DFT results

## Mg$_4$TiO$_5$ in P2/c
r²SCAN+U results
calculated minimum direct band gap: 0.54 eV

## Zn$_2$SiS$_2$ in Imm2
HSE06 results
calculated minimum direct band gap: 2.51 eV
mass density: 3.68 g/cm3
formation energy ΔE$_{cp}$ relative to the most competing phases: 129 meV atom⁻¹

## DyTa$_3$S$_6$ in P6$_3$22
HSE06 results
remark: 4f levels left out
calculated minimum direct band gap: 1.47 eV

## In5As3P2 in Imm2
HSE06 results
calculated minimum direct band gap: 0.78 eV
observed: In5As3P2 (alloy, F-43m): band gap = 0.79 eV (film, 77 K, photoluminescence)

## GaSi$_2$Se in P3m1
HSE06 results
calculated minimum direct band gap: 1.67 eV

## Bi$_2$Sn$_2$O$_7$ in P2$_1$2$_1$2$_1$
r²SCANh results
calculated minimum direct band gap: 3.79 eV
calculated band gap with SOC: 3.38 eV
mass density: 8.30 g/cm3
formation energy ΔE$_{cp}$ relative to the most competing phases: -23 meV atom⁻¹
observed: Bi2Sn2O7 (phase not stated): optical gap = 2.79 eV (powder, direct-transition Tauc plot, UV-vis diffuse reflectance)

## Rb$_2$CdZn$_2$Sn$_2$Sb$_6$ in I$\bar{4}$2m
HSE06 results
calculated minimum direct band gap: 0.85 eV

## Sr$_2$Pr$_3$Nb$_3$O$_{14}$ in C2
HSE06 results
remark: 4f levels left out
calculated minimum direct band gap: 4.56 eV

## Si$_2$CTe in P$\bar{4}$2$_1$m
HSE06 results
calculated minimum direct band gap: 2.57 eV

## Sr$_2$BiI in Fd$\bar{3}$m
HSE06 results
calculated minimum direct band gap: 1.48 eV

## LuBiCl$_6$ in R$\bar{3}$
HSE06 results
calculated minimum direct band gap: 4.76 eV
calculated band gap with SOC: 3.53 eV

## Cs$_4$VSe$_4$ in I4$_1$/acd
HSE06 results
calculated minimum direct band gap: 1.63 eV
calculated band gap with SOC: 1.63 eV

## MgAs$_4$ in P2$_1$/c
HSE06 results
calculated minimum direct band gap: 0.88 eV

## GdAuO$_3$ in Pbcm
HSE06 results
calculated minimum direct band gap: 3.67 eV
calculated band gap with SOC: 3.63 eV

## NaLiTa$_2$O$_4$ in P$\bar{3}$m1
HSE06 results
calculated minimum direct band gap: 2.71 eV

## NdCdPO in P4/nmm
HSE06 results
remark: 4f levels left out
calculated minimum direct band gap: 2.02 eV

## KZn4ScO6 in R-3m
HSE06 results
calculated minimum direct band gap: 3.38 eV

## Ti$_3$Po$_2$O$_{10}$ in Pbcn
HSE06 results
calculated minimum direct band gap: 3.85 eV
calculated band gap with SOC: 3.21 eV
mass density: 6.78 g/cm3
formation energy ΔE$_{cp}$ relative to the most competing phases: 28 meV atom⁻¹

## Ba3Mn7O10 in Pmmm
r²SCAN+U results
calculated minimum direct band gap: 1.76 eV

## rock-salt CaSe in Fm-3m
HSE06 results
calculated minimum direct band gap: 4.03 eV
observed: smallest direct gap = 4.9 eV

## ordered Mg$_{0.5}$Cd$_{0.5}$S in Pmc2$_1$
HSE06 results
calculated minimum direct band gap: 3.25 eV
calculated band gap with SOC: 3.23 eV
mass density: 3.47 g/cm3
formation energy ΔE$_{cp}$ relative to the most competing phases: 8 meV atom⁻¹

## monoclinic CuNb2O6 in P21/c
r²SCAN+U results
calculated minimum direct band gap: 2.23 eV

## ScGaTi$_2$TaSbO$_{12}$ in Cm
HSE06 results
calculated minimum direct band gap: 3.94 eV

## GeSe in P2$_1$/m
HSE06 results
calculated minimum direct band gap: 0.60 eV
calculated band gap with SOC: 0.50 eV
observed: GeSe (Pnma): smallest direct gap = 1.15 eV (single crystal, room-temperature absorption); GeSe (orthorhombic, Pnma): band gap = 1.16 eV